With an optimally tuned hybrid with spin-orbit coupling, we obtain for ZnS2 (Pa-3) (on the r2SCAN structure) a calculated band gap of 2.72 eV. When it is measured, the band gap is 2.7 eV.
With GGA-PBEsol, we obtain for orthorhombic Ba3P3O10Cl (Pca21) a calculated band gap of 5.36 eV.
With RPBE, we obtain for orthorhombic PdSe2 (Pbca) (remark: it relaxed far from the starting structure) a calculated band gap of 1.22 eV. Experimentally, it has a band gap of 0.4 eV (orthorhombic, polycrystal, thermal gap, p-type).
With MS2, we obtain for vacancy-ordered layered perovskite cesium bismuth bromide a calculated band gap of 2.74 eV. Experimentally, it has a band gap of 2.54 eV (undoped).
With LAK, we obtain for monoclinic Pb2Nb2O3(SeO3)4 (C2/c) (on the r2SCAN structure) a calculated band gap of 3.12 eV. When Pb2Nb2O3(SeO3)4 (monoclinic) is measured, the band gap is 3.15 eV.
With r2SCAN0, we obtain for orthorhombic cesium metavanadate (Pbcm) a calculated band gap of 5.93 eV. Experiment gives it an optical gap of 3.37 eV (powder, indirect, Tauc plot).
With evGW0, we obtain for tetragonal cadmium telluromolybdate (P-421m) (on the r2SCAN+rVV10 structure) a calculated band gap of 5.26 eV. Experiment gives it a band gap of 3.59 eV (tetragonal).
Calculations on orthorhombic Rb4Ge(P2Se6)2 (Pca21) with BLYP (remark: it relaxed far from the starting structure) yield a calculated band gap of 1.39 eV. Experiment gives Rb4Ge(P2Se6)2 (orthorhombic) a band gap of 2.0 eV.
With r2SCANh, we obtain for cubic gadolinium gallium garnet (Ia-3d) (on the r2SCAN structure) a calculated band gap of 4.95 eV. When it is measured, the band gap is 5.66 eV (single crystal, spectroscopic ellipsometry and transmittance).
Calculations on chalcopyrite LiGaTe2 (I-42d) (on the r2SCAN+rVV10 structure) with QSGW with the vertex yield a calculated band gap of 3.08 eV. Measurements on it find a band gap of 2.41 eV (chalcopyrite, single crystal, 298 K).
Calculations on mixed-valence perovskite CsAuI3 (on the r2SCAN+rVV10 structure) with HSE06 with spin-orbit coupling yield a calculated band gap of 0.73 eV. In the lab, it shows an optical gap of 1.31 eV (distorted perovskite, optical reflectivity).
Calculations on CsCl-type thallium bromide (Pm-3m) with HSE06, corrected for spin-orbit coupling yield a calculated band gap of 2.11 eV. Experiment gives TlBr (Pm-3m) a band gap of 2.68 eV.
Calculations on beta-NaFeO2-type lithium thiogallate (on the r2SCAN structure) with PBE0 yield a calculated band gap of 4.94 eV. As measured, it has a band gap of 4.15 eV.
Calculations on orthorhombic copper(I) thiocyanate (Pbca) with r2SCAN0 yield a calculated band gap of 4.66 eV. When CuSCN (β, R3m) is measured, the optical gap is 3.6 eV (p-type, absorption edge at 345 nm, diffuse reflectance).
Calculations on tetragonal bismuth oxyiodide (P4/nmm) with r2SCAN+D3 yield a calculated band gap of 1.93 eV. Experiment gives BiOI (P4/nmm) a band gap of 1.89 eV (298 K, indirect, optical absorption).
Calculations on hexagonal Ba4Ge3S9Cl2 (P63) (on the r2SCAN+rVV10 structure) with G0W0 from r2SCAN, plus r2SCAN's shift by spin-orbit coupling yield a calculated band gap of 4.47 eV. When it is measured, the band gap is 2.91 eV (hexagonal).
With G0W0 from r2SCAN+U with spin-orbit coupling, we obtain for cubic iron(II) oxide (Fm-3m) (on the r2SCAN+U structure) a calculated band gap of 1.91 eV.
Calculations on monoclinic nickel diphosphide (on the r2SCAN structure) with r2SCAN's gap plus its shift to 300 K, by r2SCAN's harmonic phonons, and in part a learned potential's expansion of a structure that it relaxed and DFT didn't yield a calculated band gap of 0.46 eV. Measurements on NiP2 (C2/c) find an optical gap of 0.73 eV (300 K, direct).
With G0W0 from r2SCAN, we obtain for wurtzite gallium nitride (P63mc) (on the r2SCAN structure) a calculated band gap of 3.52 eV. In the lab, GaN (P63mc) shows a band gap of 3.42 eV (direct).
Calculations on monoclinic potassium hydroxide (P21/c) with HSEsol yield a calculated band gap of 5.62 eV.
With HSE06+D3, we obtain for monoclinic lithium zirconate (C2/c) a calculated band gap of 5.55 eV. In experiments on it, the smallest direct gap is 5.5 eV (powder, UV-vis diffuse reflectance).
With PBE+U, we obtain for cubic nickel orthosilicate (Fd-3m) a calculated band gap of 3.57 eV.
With vdW-DF2, we obtain for monoclinic cupric oxide (C2/c) a calculated band gap of 0.00 eV.
With B3LYP, we obtain for orthorhombic europium(III) fluoride a calculated band gap of 4.73 eV.
With rVV10, we obtain for monoclinic cobalt diphosphide (P21/c) a calculated band gap of 0.45 eV. When it is measured, the band gap is 0.34 eV (powder, temperature dependence of resistivity).
With QSGW, we obtain for monoclinic Zn2MoO4(TeO3) (P21) (on the r2SCAN structure) a calculated band gap of 6.75 eV.
With HSE06+D3, we obtain for cubic trichromium silicide (Pm-3n) a calculated band gap of 0.00 eV. In the lab, it shows a band gap of 0 eV (A15, metallic, no gap).
With r2SCAN+rVV10, we obtain for monoclinic Ba2V2Te2O11 (P21/m) a calculated band gap of 3.50 eV.
With PBE0, we obtain for palmierite-type barium orthovanadate (on the r2SCAN structure) a calculated band gap of 6.15 eV. In experiments on it, the band gap is 3.57 eV (powder, UV-vis diffuse reflectance).
Calculations on ε-iron monosilicide (P213) with HSE06+D3 yield a calculated band gap of 0.34 eV. In the lab, it shows a band gap of 0.06 eV (cubic, approximate, below 100 K; gap closes at higher temperature).
With HSEsol, we obtain for pyrite-type SiAs2 (Pa-3) a calculated band gap of 0.00 eV.
With LC-ωPBE, we obtain for yttrium aluminum garnet (YAG) (on the r2SCAN structure) a calculated band gap of 11.89 eV. In the lab, it shows a band gap of 8.0 eV.